crystal	symmetry	system	functional	volume per atom [Å3/atom]	measured
SnGe	F-43m	at 4 GPa	r2SCAN+rVV10	26.8	-
Te<sub>3</sub>O<sub>4</sub>	Pmmm, #47	under 4 GPa pressure	PBE+D3	20.9	-
La<sub>3</sub>Pb<sub>7</sub>	Cmmm, #65	-	PBEsol	29.5	-
fcc Ta	-	-	r2SCAN	18.7	Ta (P-421m): volume = 18.44 Å³/atom (295 K, diffraction)
MgRuSn<sub>4</sub>	I4/mcm, #140	-	PET-OMat-S (machine-learned potential)	22.3	volume = 21.21 Å³/atom (diffraction)
CdHg2Te3	Imm2	-3% biaxial strain in the (010) plane	PBEsol	33.4	-
HfZrTi2O8	P2	-	r2SCAN	12.8	-
Sr<sub>2</sub>ZrNbO<sub>6</sub>	P4/m, #83	-	MACE-MPA-0 (machine-learned potential)	14.0	-
alpha-quartz SiO<sub>2</sub>	-	-	BKS (force field)	12.7	volume = 12.57 Å³/atom (diffraction)
GaAl3Sb4	P-4m2	-	LDA	28.6	-
ordered Cd<sub>0.5</sub>Zn<sub>0.5</sub>S	P-4m2, #115	-	Stillinger-Weber (force field)	22.2	-
TiTaMo<sub>4</sub>	P2/m, #10	under biaxial strain of -0.75% in the (001) plane	PBE	16.1	-
In<sub>2</sub>SSe<sub>2</sub>	P-3m1, #164	under biaxial strain of +2% in the (0001) plane	r2SCAN+D3(BJ)	25.4	-
Ti4CN3	Pmmm	at 12 GPa	MACE-MPA-0 (machine-learned potential)	9.3	-
InBi	R-3m, #166	-	PBEsol	28.4	InBi (P4/nmm): volume = 29.88 Å³/atom (diffraction)
Pb<sub>2</sub>SnTiO<sub>6</sub>	Fm-3m, #225	-	r2SCAN	12.9	-